Calculated properties

Fe4Co3PtNi2 in Amm2 by GGA-PBEsol -> unit-cell parameter a 3.510 Å, lattice parameter b 3.599 Å, length of lattice vector c 17.81 Å
Cl₆HgPt in C2/m by HSE06+D3 -> unit-cell parameter a 6.441 Å, lattice parameter b 10.66 Å, length of lattice vector c 6.360 Å, density 4.920 g cm⁻³, avg. NN distance rNN 2.349 Å, β (conventional cell) 109.9 degrees
CuAlS2 in P-4m2, Te substituting for S, 1 in 32 by HSE -> unit-cell parameter a 3.729 Å, length of lattice vector c 5.425 Å, ⟨dNN⟩ (dopant site, 4-fold coordination) 2.551 Å, ΔV_atom/V_atom 1.278 %
Cr3Si-type Nb₃Si, Bi_Si, Bi doping level: 25% by r²SCAN -> unit-cell parameter a 5.171 Å, ⟨dNN⟩ (dopant site, 12-fold coordination) 2.987 Å, ΔV_atom/V_atom 4.335 %
Cd₃MgTe₄ in Pmm2, Ga_Cd (site 1 of 2), 1 out of 12 by r²SCAN -> unit-cell parameter a 4.627 Å, lattice parameter b 9.238 Å, length of lattice vector c 6.533 Å, ⟨dNN⟩ (dopant site, 4-fold coordination) 2.802 Å, ΔV_atom/V_atom 0.115 %
wurtz-stannite Ag₂CdS₄Si, Sb_Cd, 1 out of 4 by HSE -> unit-cell parameter a 7.986 Å, lattice parameter b 6.920 Å, length of lattice vector c 6.623 Å, ⟨dNN⟩ (dopant site, 4-fold coordination) 2.803 Å, ΔV_atom/V_atom 1.579 %
BaNpO₈P₂ in C2/c by GGA-PBEsol -> unit-cell parameter a 12.51 Å, lattice parameter b 5.384 Å, length of lattice vector c 9.448 Å
PbS₂Zn in P3m1, Cl_S (site 4 of 4), 1 out of 16 by r²SCAN+D3(BJ) -> unit-cell parameter a 3.865 Å, length of lattice vector c 15.37 Å, ⟨dNN⟩ (dopant site, 3-fold coordination) 2.855 Å, ΔV_atom/V_atom 1.151 %
HfMgPdPt in F4̄3m by r²SCAN -> unit-cell parameter a 6.472 Å
Be₂P₄SiSn in I4̄, Au_Be (site 1 of 2), 1 out of 10 by r²SCAN -> unit-cell parameter a 5.275 Å, length of lattice vector c 10.67 Å, ⟨dNN⟩ (dopant site, 4-fold coordination) 2.394 Å, ΔV_atom/V_atom 1.726 %
Nb₅V in C2/m by r²SCAN -> unit-cell parameter a 10.28 Å, lattice parameter b 3.260 Å, length of lattice vector c 6.506 Å, density 8.261 g cm⁻³, avg. NN distance rNN 2.784 Å, β (conventional cell) 108.1 degrees
FeGe2 in I4/mcm, Rh substituting for Ge, 1 in 16 by r²SCAN -> unit-cell parameter a 5.952 Å, length of lattice vector c 4.878 Å, ⟨dNN⟩ (dopant site, 15-fold coordination) 2.875 Å, ΔV_atom/V_atom 0.309 %
B2 AlCo, Au_Al, 1 out of 16 by r²SCAN -> unit-cell parameter a 2.839 Å, ⟨dNN⟩ (dopant site, 8-fold coordination) 2.529 Å, ΔV_atom/V_atom 1.729 %
HfN₄Sc₄ in I4/m by r²SCAN -> unit-cell parameter a 7.164 Å, length of lattice vector c 4.512 Å, density 5.943 g cm⁻³, avg. NN distance rNN 2.164 Å, mean bond length at the Sc site for 5-fold coordination 2.255 Å
Ba3Mn2S6 in Fmmm, La substituting for Ba (8-fold site), 1 in 9 by GGA-PBEsol -> unit-cell parameter a 6.552 Å, lattice parameter b 6.553 Å, length of lattice vector c 24.37 Å, ⟨dNN⟩ (dopant site, 8-fold coordination) 2.969 Å, ΔV_atom/V_atom -1.325 %
Sn3Si4C3 in P1, P substituting for C (site 3 of 3), 1 in 9 by r²SCAN -> unit-cell parameter a 3.391 Å, lattice parameter b 5.055 Å, length of lattice vector c 10.44 Å, ⟨dNN⟩ (dopant site, 2-fold coordination) 2.304 Å, ΔV_atom/V_atom 4.124 %
F₆LiOs in R3̄ by r²SCAN -> unit-cell parameter a 5.053 Å, length of lattice vector c 13.58 Å [experimental value: a = 5.106, c = 13.611 Å (299 K, synchrotron powder XRD)]
AlC₂Ti₄Zn in Amm2 by r²SCAN -> unit-cell parameter a 13.69 Å, lattice parameter b 3.048 Å, length of lattice vector c 5.281 Å, density 4.640 g cm⁻³, avg. NN distance rNN 2.295 Å, mean bond length at the Ti site for 3-fold coordination 2.104 Å
HfNZr₄ in P1̄ by r²SCAN -> unit-cell parameter a 5.656 Å, lattice parameter b 6.121 Å, length of lattice vector c 7.670 Å, density 7.737 g cm⁻³, avg. NN distance rNN 2.407 Å, closest atom–atom distance 2.249 Å
B2 RuAl in Pm-3m, Pt substituting for Al, 1 in 16 by r²SCAN -> unit-cell parameter a 2.991 Å, ⟨dNN⟩ (dopant site, 8-fold coordination) 2.603 Å, ΔV_atom/V_atom 0.838 %
Ag₂Cr₂MnS₆ in C2/m by HSE -> unit-cell parameter a 6.065 Å, lattice parameter b 10.48 Å, length of lattice vector c 7.377 Å, density 4.097 g cm⁻³, avg. NN distance rNN 2.366 Å, β (conventional cell) 101.3 degrees
Bi₂SeTe₂ in C2/m by r²SCAN+D3(BJ) -> unit-cell parameter a 7.454 Å, lattice parameter b 4.302 Å, length of lattice vector c 10.58 Å, density 7.575 g cm⁻³, avg. NN distance rNN 3.051 Å, mean bond length at the Se site for 6-fold coordination 3.096 Å [experimental value: Bi2SeTe2 (kawazulite, R-3m): density = 7.5 g/cm³]
CuS₃SnY in Ama2 by r²SCAN -> unit-cell parameter a 10.28 Å, lattice parameter b 12.85 Å, length of lattice vector c 3.998 Å, density 4.617 g cm⁻³, avg. NN distance rNN 2.455 Å, mean bond length at the Y site for 6-fold coordination 2.744 Å
Ca₂RuZn₃ in R3̄m, Eu_Ca, 1 out of 8 by GGA-PBEsol -> unit-cell parameter a 5.397 Å, length of lattice vector c 12.98 Å, ⟨dNN⟩ (dopant site, 16-fold coordination) 3.186 Å, ΔV_atom/V_atom 0.206 %